compound & symmetry & functional & remark & result & lab value \\
\hline
C13H19ClO3 & P21, #4 & r2SCAN with spin–orbit coupling & - & spin-orbit-induced spin splitting in the valence band 0.00 meV; energy separation of the spin-split conduction bands 0.00 meV & - \\
La8PtSn2 & C2/m & r2SCAN & - & plasma energy 2.14 eV; vF,rms 2.52 ×10⁵ m/s; resistivity–mean free path product (ρλ) 28.7 ×10⁻¹⁶ Ω m²; minimum plasma frequency 1.77 eV; plasma frequency along the direction where it is highest 2.40 eV; resistivity–mean free path product along the best axis 23.3 ×10⁻¹⁶ Ω m² & - \\
Co6AuP4 & P-6m2 & r2SCAN & - & average QTAIM atomic volume of Co 9.6 Å³; average QTAIM atomic volume of Au 16.4 Å³; average QTAIM atomic volume of P 12.4 Å³ & - \\
La2RuGa2 & C2/m, #12 & r2SCAN & - & ε2 at 0.5 eV excluding the intraband (Drude) term 58; ε2 at 0.75 eV excluding the intraband (Drude) term 43; ε2 at 1 eV excluding the intraband (Drude) term 41; ε2 at 1.25 eV excluding the intraband (Drude) term 34; ε2 at 1.5 eV excluding the intraband (Drude) term 29; ε2 at 2 eV excluding the intraband (Drude) term 21 & - \\
CeCoIn5 & P4/mmm, #123 & r2SCAN & - & shear modulus 40.7 GPa; Young's modulus 101 GPa; Poisson ratio 0.24; D_calc 7.98 g/cm³; bulk modulus of elasticity 65.2 GPa; A^U 0.05 & bulk modulus 78.2 GPa (tetragonal HoCoGa5 type, powder, 295 K, high-pressure x-ray diffraction) \\
Ag2(NH3)4SO4 & P-421c & HSE06 & - & calculated bandgap energy 4.2 eV & - \\
SrAu2Sb2 & P21/m & r2SCAN+rVV10 & - & cell volume per atom 25 A^3/atom & - \\
Ba6Rh2Te & P-31m, #162 & r2SCAN & - & average QTAIM atomic volume of Ba 43.1 Å³; average QTAIM atomic volume of Rh 48.9 Å³; average QTAIM atomic volume of Te 63.0 Å³ & - \\
FrAsBrF3 & C2/m, #12 & r2SCAN & - & energy above the hull (EAH) 0.0 meV atom⁻¹; D_calc 4.88 g/cm³; formation energy with SOC -2.210 eV/atom & - \\
RbFe(SO4)2 & P-3, #147 & r2SCAN+U & - & Vzz(Rb) 4.10 ×10²¹ V/m²; EFG asymmetry parameter η at the Rb site 0.00; magnitude of the Rb quadrupole coupling constant 13.2 MHz; highest-frequency Rb NQR line 6.62 MHz; Vzz(Fe) -0.34 ×10²¹ V/m²; EFG asymmetry parameter η at the Fe site 0.15 & - \\
Y3Co7B2 & R-3m, #166 & r2SCAN & - & average QTAIM atomic volume of Y 14.1 Å³; average QTAIM atomic volume of Co 14.1 Å³; average QTAIM atomic volume of B 8.9 Å³ & - \\
YMgAuGa & F-43m, #216 & r2SCAN & metallic, and in good metals electrons carry most of the heat & κel at 300 K from the Wiedemann–Franz relation 47 W m-1 K-1; Pugh's ductility index (B/G) 2.82; vl 3.90 km s⁻¹; transverse wave speed cT 1.91 km s⁻¹; mean sound speed 2.15 km s⁻¹; TD 234 K; theoretical minimum κL 0.58 W m-1 K-1 & - \\
Sr2MgRuO6 & C2/m, #12 & HSE06 & - & calculated lowest direct bandgap 1.10 eV & - \\
TiW2 & P-3m1, #164 & r2SCAN & - & average Bader charge of Ti 1.22 e; average Bader charge of W -0.61 e & - \\
PbYbCuSe3 & Cmcm, #63 & r2SCAN & - & average Bader charge of Pb 1.06 e; average Bader charge of Yb 1.70 e; average Bader charge of Cu 0.34 e; average Bader charge of Se -1.03 e & - \\
Ba3CuGa4 & Pmmn, #59 & r2SCAN & - & nearest-neighbour bond length d(Cu–Ga) 2.56 Å; nearest-neighbour bond length d(Ba–Cu) 3.15 Å & - \\